Simulation summary

Q: What does PBE0@PBE give for the (001) facet of hafnia (space group Pbca) (d_slab = 15.2 Å)?
A: The calculated band gap is 6.29 eV.
In the lab, HfO2 (phase not stated) shows a band gap of 5.6 eV (approximate, gate dielectric).

Q: What does DFT (PBEsol) give for the (11-20) facet of HgZnSSe (space group P3m1) (d_slab = 8.0 Å)?
A: The calculated band gap is 1.32 eV.

Q: What does PBE+D3(BJ) give for the (11-20) surface of Mg2Cl3Br (space group P-6m2) (4.3 Å film)?
A: The calculated band gap is 3.66 eV.

Q: What does PBE+D3 give for an atomically thin sheet of AlBN2?
A: The calculated band gap is 3.33 eV.

Task: estimate the LDA (VWN) result for hexagonal molybdenum ditelluride.
Answer: calculated band gap 0.69 eV
As measured, it has a band gap of 1.0 eV (single crystal, resistivity versus temperature).

Q: What does PBE+rVV10L give for Nb3Mo4 (space group C2/m)?
A: The calculated band gap is 0.00 eV.

Q: What does PBE+D3(BJ) give for an atomically thin sheet of WSSe (space group P3m1) (N = 2 layers)?
A: The calculated band gap is 1.03 eV.
Experimentally, WSSe (P3m1) has an optical gap of 1.89 eV (film, 1 layer, 4 K, reflectance contrast and photoluminescence).

Q: What does PBE0@PBE give for an atomically thin sheet of tin monoxide (space group Pmn21) (N = 3 layers)?
A: The calculated band gap is 3.22 eV.
As measured, SnO (P4/nmm) has an optical gap of 4.2 eV (nanostructure, 1 layer, electron energy-loss onset).

Q: What does rev-vdW-DF2 give for an atomically thin sheet of cobalt ditelluride (space group P-3m1) (N = 4 layers)?
A: The calculated band gap is 0.00 eV.
In the lab, bulk CoTe2 (Pnnm) shows a band gap of 0 eV (a metal, no gap).

Task: estimate the DFT-LDA result for CoNiAl2 (space group P4/mmm).
Answer: calculated band gap 0.00 eV

Q: What does PBE0 give for K2RbBi (space group Fm-3m)?
A: The calculated band gap is 1.36 eV.

Q: What does HSE06 hybrid DFT give for the (010) facet of Sc4InN5 (space group Immm) (d_slab = 9.0 Å)?
A: The calculated band gap is 1.84 eV.